* Y2TiCoSi2 (P-4m2): PBEsol+DMFT largest paramagnetic-state d-shell local moment at long times 0.308 Bohr magnetons, largest instantaneous d-electron local moment 1.628 Bohr magnetons, quasi-particle mass in units of the bare band mass 1.155
* Zr3Au (P4/mmm): GGA-PBEsol atomic volume 21 A^3/atom; vs observed: Zr3Au (Pm-3n): volume = 20.64 Å³/atom (diffraction)
* TiMo2TaSi4 (titanium molybdenum tantalum silicide) (#25), +2.4% (100) biaxial strain: LAK calculated bandgap 0.0 eV
* Ti-Fe-Co compound TiFe5Co3 (#44): r²SCAN (remark: doubtful) E_form -0.2 eV/atom
* C10H8Br2F2N2Pd (P-1), at 1 GPa: DFT-LDA calculated bandgap 2.2 eV
* Ca4SbSe2Cl (#139), cell parameters taken from Ca4AsSe2Cl: r²SCAN elastic stiffness c33 99.19 GPa, elastic stiffness c44 23.30 GPa, Poisson's ratio (Hill) 0.248, polycrystalline P-wave velocity 5.112 km s⁻¹, transverse acoustic velocity vT in polycrystalline form 2.959 km s⁻¹, elastic Debye temperature θD 329.4 K
* C14H14Cl2N2OHg (#2): r²SCAN+D3(BJ) calculated bandgap 2.1 eV
* NaCoCl3 (sodium cobalt chloride) (#36): r²SCAN+D3(BJ) net spin moment 0.6 μB per atom